{"formula": "Y3NiAl3Ge2", "sg": "P-62m", "xc": "r2SCAN", "average volume per atom [Å³ per atom]": 19.3, "observed": "volume = 19.31 Å³/atom (diffraction)"}
{"formula": "K2BaSrI6", "sg": "R3", "case": "-0.5% biaxial strain in the (0001) plane", "xc": "r2SCAN", "average volume per atom [Å³ per atom]": 50.5}
{"formula": "tetragonal Ag1 O1", "sg": "P4₂/mmc", "xc": "PBEsol", "average volume per atom [Å³ per atom]": 14.3, "observed": "Ag1 O1 (C2/c): volume = 13.31 Å³/atom (diffraction)"}
{"formula": "tetragonal C1 Fe1 Mg1 Ni2", "sg": "P4/mmm", "case": "-1% uniaxial strain along [100]", "xc": "PBEsol", "average volume per atom [Å³ per atom]": 10.5}